Simulation summary

Compound	Space group	Case	Theory	Result	experiment
LaAlP2O6	R-3m	P = 5 GPa	GW (G0W0 from HSE06)	calculated Eg (direct) 5.266 eV	-
36H-SiC	P3m1	+6.75% shear strain between [0001] and [11-20]	r2SCAN	calculated Eg (direct) 3.061 eV	unstrained SiC (3C, F-43m): smallest direct gap = 6.0 eV (298 K)
ordered ZnS0.5Se0.25Te0.25	P3m1	+2% uniaxial strain parallel to [0001]	HSE06@PBE	calculated Eg (direct) 0.945 eV	-
C14H4Se12	P-1	-	GW (G0W0 from r2SCAN)	calculated Eg (direct) 2.354 eV	-
gamma-tellurium(IV) oxide	-	-2% uniaxial strain parallel to [001]	r2SCAN	calculated Eg (direct) 3.598 eV	unstrained TeO2 (alpha-TeO2 (paratellurite), P41212): smallest direct gap = 3.79 eV (powder, diffuse reflectance spectroscopy)
C2H7N3O2	P-1	P = 2 GPa	HISS	calculated Eg (direct) 5.579 eV; hole conductivity effective mass (directional harmonic mean) 2.700 m_0	-
Sc3GaAl2N6	Cm	-0.8% uniaxial strain parallel to [001]	HSE06	calculated Eg (direct) 3.875 eV	-
cinnabar-type HgSe	P3221	-	HSE06	calculated Eg (direct) 1.507 eV	HgSe (F-43m): band gap = 0.0 eV (zero-gap material)
W3MoSe6Te2	Pmm2	-	r2SCAN+rVV10	calculated Eg (direct) 0.914 eV	-
ordered BaI1.5Br0.5	P-3m1	-	HSE06	calculated Eg (direct) 3.614 eV; hole conductivity effective mass (directional harmonic mean) 0.774 m_0	-
HfSi6C7	Imm2	-	GW (G0W0 from PBEsol)	calculated Eg (direct) 1.484 eV	-
BiAgSeTe	R-3m	-	r2SCAN0	calculated Eg (direct) 1.998 eV	-